With HSE06@PBE, we obtain for orthorhombic SiSe<sub>2</sub> (Ibam) ((100) biaxial strain, ε = +3%) a theoretical energy gap of 2.7 eV. Measurements on unstrained SiSe2 (phase not stated) find a band gap of 2.4 eV.
With PBE+D3(BJ), we obtain for beta-Ga<sub>2</sub>O<sub>3</sub> (C2/m) a theoretical energy gap of 2.2 eV. Measurements on Ga2O3 (C2/m) find a band gap of 4.8 eV (β, 298 K).
With HSE06@PBE, we obtain for a nanosheet of Al<sub>6</sub>Se<sub>5</sub>S a theoretical energy gap of 2.7 eV.
Calculations on hexagonal Al<sub>2</sub>SeS (P-6m2) with revPBE+D3(BJ) yield a theoretical energy gap of 1.2 eV.
With WC, we obtain for rhombohedral Bi<sub>3</sub>AlO<sub>6</sub> (R3) a theoretical energy gap of 2.2 eV.
Calculations on Ru2B3 (P63/mmc) with MS2 yield a theoretical energy gap of 0.0 eV.
With DFT (PBEsol), we obtain for rhombohedral InGaZnO<sub>4</sub> (R3m) (biaxially strained by +2% in the (0001) plane, cell otherwise fixed) a theoretical energy gap of 1.1 eV. When unstrained InGaZnO4 (R-3m) is measured, the band gap is 3.27 eV (powder, optical gap).
With HSEsol, we obtain for trigonal HfZrCrN<sub>3</sub> (P3m1) a theoretical energy gap of 0.0 eV.
With DFT (PBEsol), we obtain for orthorhombic CrCoBr<sub>4</sub> (Cmmm) (at 2 gigapascals) a theoretical energy gap of 0.0 eV.
With PBE0, we obtain for geikielite (MgTiO<sub>3</sub>) (R-3) a theoretical energy gap of 5.9 eV. When it is measured, the band gap is 3.7 eV (geikielite).
With DFT (PBE), we obtain for trigonal Hf<sub>2</sub>TiN<sub>3</sub> (P-3m1) ((0001) biaxial strain, ε = -3%) a theoretical energy gap of 0.0 eV.
With DFT (PBEsol), we obtain for trigonal SrNbSbS<sub>6</sub> (P312) (uniaxial [0001] strain of -1.5%) a theoretical energy gap of 0.0 eV.